Simulation summary

Formula, Space group, experiment, Method, Remark, Maximum atomic magnetic moment μ_max [μ_B], Saturation magnetization [T], E(lowest non-FM order) − E(FM) [meV per magnetic atom]
Ni2GeO4, Fd-3m, "ordered moment 2.2 μB (spinel, for Ni, neutron diffraction)", r2SCANh, -, 1.69, 0.00, -2
SrRuF₆, "P1̄, No. 2", -, DFT (r2SCAN), the magnetic order is undecided, 1.16, 0.00, 0.0
Ni₃Fe₂(SeO₃)₆·2H₂O, "P1̄, No. 2", -, r2SCAN+U+rVV10, -, 3.95, 0.00, -18
yavapaiite-type BaMo(PO₄)₂, -, "ordered moment 1.42 μB (monoclinic yavapaiite-type, for Mo, 1.5 K, neutron powder diffraction)", hybrid DFT (HSE06), -, 1.06, 0.00, -7